* Ta3V3In2 (space group I4mm): hybrid DFT (HSE06) E_form 0.02 eV/atom
* α-CF4 (space group C2/c), at 4 GPa: HSE06+D3 (remark: doubtful: the pseudopotential, basis or grid may have caused an error) average volume per atom 10.5 Å^3/atom [experiment: CF4 (C2/c) at ambient pressure: volume = 13.32 Å³/atom (diffraction)]
* In4SbSe3 (space group I4/mmm), -1% biaxial strain in the (001) plane: DFT (r2SCAN) a-axis lattice constant 5.866 Å, lattice constant c 11.87 Å, D_calc 6.648 g/cm3, mean NN distance 2.931 Å, minimum first-shell distance around Se 2.927 Å, distance from Se to its farthest first-shell neighbor 2.969 Å
* SrNi2In2 (space group C2/m): PBEsol+SOC density of states N(E) averaged over approximately E_F ± 0.2 eV 0.652 states/eV per atom
* Ga2AlN2P (space group Imm2), +0.5% biaxial strain in the (010) plane: B1WC strong-absorption onset (α = 10 μm⁻¹) 3.829 eV, reflectivity R(λ = 589 nm) 20.55 %, n(589 nm) 2.659, k (589 nm) 0.021, n(193 nm) 2.887, k (193 nm) 1.877
* Ag4In4Se5S3 (space group P1), -1% biaxial strain in the (001) plane: DFT (PBEsol) theoretical min. direct gap 0.154 eV
* Zr6CoSe2 (space group P-62m): DFT (PBEsol) (remark: doubtful: the k-mesh, or the interpolation on it, may be too coarse) density of states N(E) averaged over approximately E_F ± 0.2 eV 0.628 states/eV per atom
* LaRu4Sb12 (space group Im-3), +0.75% uniaxial strain along [001]: DFT (PBEsol) average volume per atom 23.5 Å^3/atom
* Co3Zn2Si (space group P-3m1): optPBE-vdW density of states N(E) averaged over approximately E_F ± 0.2 eV 0.420 states/eV per atom
* TiRh2Al5 (space group Cm), -1.6% uniaxial strain along [001]: hybrid DFT (HSE06) theoretical VBM–CBM gap 0.00 eV
* MnFe2PdNi2 (space group P4mm): r2SCAN-L density of states N(E) averaged over approximately E_F ± 0.2 eV 0.702 states/eV per atom, degree of spin polarisation around E_F -59.66 %, maximum atom-resolved spin moment 3.715 μB
* ordered CdS0.75Se0.25 (space group Pc): DFT (r2SCAN) E_form -0.78 eV/atom
* D022 NbPd3 (space group I4/mmm), -1.2% biaxial strain in the (001) plane: DFT (PBEsol) reflectivity R(λ = 589 nm) 54.75 %, n(589 nm) 4.903, k (589 nm) 2.915, n(193 nm) 0.937, k (193 nm) 2.285
* CsNaMgPb (space group Ama2): DFT (PBEsol) E_form -0.06 eV/atom
* Bi2SSe2 (space group C2/m), at 0.5 GPa: evGW@r2SCAN theoretical min. direct gap 1.546 eV
* Ba2CoAuN (space group P4/mmm), +1% biaxial strain in the (001) plane, other dimensions held: MGGAC density of states N(E) averaged over approximately E_F ± 0.2 eV 0.461 states/eV per atom
* Ta2Co3Ag2 (space group R3m): DFT (PBEsol) magnetic moment 0.40 μ_B/atom
* RuCu3Al5 (space group I-4m2), +2.4% uniaxial strain along [100]: DFT (PBEsol) theoretical VBM–CBM gap 0.00 eV
* Y3Zn4Al2 (space group C2/m): HISS theoretical VBM–CBM gap 0.00 eV
* Sn3Ge5Te8 (space group Cm): DFT (PBEsol) theoretical VBM–CBM gap 0.16 eV
* monoclinic AlNbO4: DFT (r2SCAN) minimum first-shell distance around Al 1.838 Å, distance from Al to its farthest first-shell neighbor 1.966 Å
* Br (space group Cmce), at 4 GPa: DFT (LDA) average electron effective mass 0.62 m_0
* CoPd4Ni2Ag (space group P4mm): MACE-MPA-0 (machine-learned potential) shear modulus (VRH average) 61.96 GPa, Young's modulus (Voigt–Reuss–Hill average) 163.9 GPa, elastic stiffness c11 246.8 GPa, elastic stiffness c12 74.06 GPa, elastic stiffness c13 135.0 GPa, elastic stiffness c33 206.8 GPa
* Cs4CdZnPb2 (space group C2/m): DFT (r2SCAN) E_form -0.26 eV/atom
* CsRbK4Cl6 (space group C2/m): DFT (r2SCAN) E_form -2.21 eV/atom
* Cd8SeS3Te4 (space group C2): hybrid DFT (HSE06) average electron effective mass 0.12 m_0
* Ca2ZnCuO4 (space group Cmmm): DFT (r2SCAN) theoretical VBM–CBM gap 0.00 eV
* Pt2NiAgCo8 (space group P2/m), +2% uniaxial strain along [010], other dimensions held: DFT (PBEsol) density of states N(E) averaged over approximately E_F ± 0.4 eV 1.107 states/eV per atom, degree of spin polarisation around E_F -66.04 %, maximum atom-resolved spin moment 1.790 μB, energy difference ΔE with respect to the unstrained lattice 4.290 meV/atom, uniaxial tensile stress (negative in compression) 5.547 GPa
* alpha-BaCu2Se2, -1.2% biaxial strain in the (001) plane: GW (G₀W₀@HSE06) theoretical min. direct gap 1.629 eV [experiment: unstrained BaCu2Se2 (Pnma): band gap = 1.63 eV (diffuse reflectance)]
* CoCrRhSe4 (space group Cm): PET-OMat-S (machine-learned potential) average volume per atom 17.7 Å^3/atom
* Fe2Mn5 (space group Immm): DFT (PBEsol) (remark: doubtful) density of states N(E) averaged over approximately E_F ± 0.2 eV 1.422 states/eV per atom, degree of spin polarisation around E_F -6.51 %, maximum atom-resolved spin moment 1.244 μB
* C10H12O8 (space group P-1), at 6 GPa: DSH theoretical VBM–CBM gap 6.55 eV